DFT results

At the r²SCAN level, Ca1 N2 Sn1 (space group I-42d) shows a ρ_calc of 4.91 g/cc, a signed distance to the hull of all other phases (positive above) of 48 meV per atom and a cohesion energy of 4.29 eV per atom.

At the r²SCAN+rVV10 level, Ba1 Se3 Zr1 (space group Fddd) shows a magnetic moment of 0.00 μB/atom.

At the r²SCAN level, Ba3BiMnF5 (space group R-3m) shows a calculated minimum direct band gap of 0.49 eV.

At the r²SCAN level, Au1 Ge1 La1 (space group P-6m2) shows a ρ_calc of 9.37 g/cc, a cohesion energy of 4.69 eV per atom and a DOS at EF of 0.613 per eV per atom.

At the GGA-PBE level, Cl1 Mn2 N1 (space group Pna2_1) shows a calculated minimum direct band gap of 0.84 eV.

According to PBEsol+DMFT at 600 K with a fixed double counting, Co4 In1 Ti2 Tl1 (space group R-3m) (double counting: fixed, kelvin: 600) has a relative DMFT spectral weight of the magnetic ions at the poorer gap edge (taken as 0 for no gap or a gap set by a wide band) of 0.0 %.

According to r²SCAN, H7 Mn1 Nb1 (space group C2/c) has a maximum spin polarization of the current over all directions of 0.0 %, a maximal altermagnetic spin-splitting energy of 0.00 eV, an avg. altermagnetic splitting ΔE_avg of 0.000 eV and an altermagnetic (AM) stabilisation energy ΔE = min(E_non-AM) − min(EAM) of -1.4 meV per magnetic atom.

At the r²SCAN+rVV10 level, Ag5 Ba2 La1 S6 (space group C2/m) shows an average volume per atom of 23.5 Å3/atom. In experiments on it, the volume is 23.47 Å³/atom (diffraction).

At the HSE06+D3 level, LiSnF3 (space group R3m) shows a calculated minimum direct band gap of 5.16 eV, a ρ_calc of 4.65 g/cc and a signed distance to the hull of all other phases (positive above) of 28 meV per atom.

At the GGA-PBE level, Ga2 Mg1 N4 Si1 (space group Pc) shows a magnetic moment of 0.00 μB/atom.

At the GGA-PBE level, B4 H2 U2 Zr1 (space group R-3m) shows a maximum local moment m_max of 1.28 Bohr magnetons, a saturation magnetisation μ_0M_s of 0.00 T, an abs((N_↑ − N_↓)/(N_↑ + N_↓)) at EF of 0.0 % and an energy advantage of parallel spin alignment over the best alternative arrangement of -2 meV per magnetic atom.

According to r²SCAN+rVV10, BiAl2AsO6 (space group P-1) has a magnetic moment of 0.00 μB/atom.

According to r²SCAN+U, MgMnFe4O8 (space group C2/m) has an average volume per atom of 10.7 Å3/atom.

At the r²SCAN level, Eu1 Li2 Sb2 Yb1 (space group Pmn2_1) shows an average volume per atom of 24.9 Å3/atom.

According to r²SCAN, Ba3 O8 P2 (space group R-3m) has a ρ_calc of 5.22 g/cc, a signed distance to the hull of all other phases (positive above) of -157 meV per atom and a cohesion energy of 5.89 eV per atom. Experimentally, it has a density of 5.25 g/cm³.

According to HSE, Hf2 La1 S6 Tl1 (space group P2_1/m) has a calculated minimum direct band gap of 1.33 eV.

According to r²SCAN, CoFe3O6 (space group Cm) has a maximum local moment m_max of 3.70 Bohr magnetons, a saturation magnetisation μ_0M_s of 0.11 T and an energy advantage of parallel spin alignment over the best alternative arrangement of -398 meV per magnetic atom.

According to PBEsol+DMFT at 600 K, paramagnetic, Br6 Cs2 Mn1 Ti1 (space group P4/mmm) (double counting: following, kelvin: 600) has a paramagnetic DFT+DMFT gap of 1.2 eV, a largest long-lived local moment of the paramagnet along a single axis from dynamical mean-field theory of 4.9 Bohr magnetons and a maximum root-mean-square z component of the instantaneous local moment in DMFT of 4.87 Bohr magnetons.

According to r²SCAN+U+rVV10, Cs1 Fe1 O4 Ti1 (space group F-43m) has a maximum local moment m_max of 3.78 Bohr magnetons, a saturation magnetisation μ_0M_s of 0.00 T and an energy advantage of parallel spin alignment over the best alternative arrangement of -8 meV per magnetic atom.

According to r²SCAN, Ca1 Mg2 Sb2 (space group P-3m1) has a magnetic moment of 0.00 μB/atom.

At the GGA-PBEsol level, SrZnH4 (space group P21/m) shows a ρ_calc of 3.81 g/cc.

According to GGA-PBEsol, H1 Mn1 O2 (space group Cm) has an average volume per atom of 9.0 Å3/atom. When H1 Mn1 O2 (Pnma) is measured, the volume is 8.72 Å³/atom (diffraction).

According to r²SCAN+U, Co1 Cr1 H1 O6 Te1 (space group Pc) has a maximal altermagnetic spin-splitting energy of 0.27 eV, an avg. altermagnetic splitting ΔE_avg of 0.044 eV and an altermagnetic (AM) stabilisation energy ΔE = min(E_non-AM) − min(EAM) of 3.0 meV per magnetic atom.

According to r²SCAN, Al16 Mg6 Ni7 (space group Fm-3m) has a ρ_calc of 3.84 g/cc, a signed distance to the hull of all other phases (positive above) of -5 meV per atom, a cohesion energy of 3.86 eV per atom and a DOS at EF of 0.29 per eV per atom.

At the r²SCAN+U level, Fe2 O4 V1 (space group C2/m) shows a ρ_calc of 5.00 g/cc and a signed distance to the hull of all other phases (positive above) of 3 meV per atom.

According to r²SCAN+rVV10, Ag1 Cr1 P2 S6 (space group P2/c) has a formation energy per atom of -0.50 eV per atom.

According to r²SCAN, B2 C1 Co2 Y1 (space group I4/mmm) has a ρ_calc of 6.20 g/cc, a signed distance to the hull of all other phases (positive above) of 30 meV per atom, a cohesion energy of 6.02 eV per atom and a DOS at EF of 0.40 per eV per atom.

According to r²SCAN, Ca1 Cs2 O2 (space group Ibam) has an average volume per atom of 24.7 Å3/atom.

At the r²SCAN level, τ-Ni20Al3B6 shows an average volume per atom of 9.6 Å3/atom.

According to HSE, Be3 Ca1 O4 (space group Ama2) has a calculated minimum direct band gap of 5.88 eV.

According to r²SCAN+U, CoMn2O6 (space group P42/mnm) has a saturation magnetisation μ_0M_s of 0.00 T.

According to r²SCAN, Ge1 Ni2 (space group P-62m) has a magnetic moment of 0.00 μB/atom.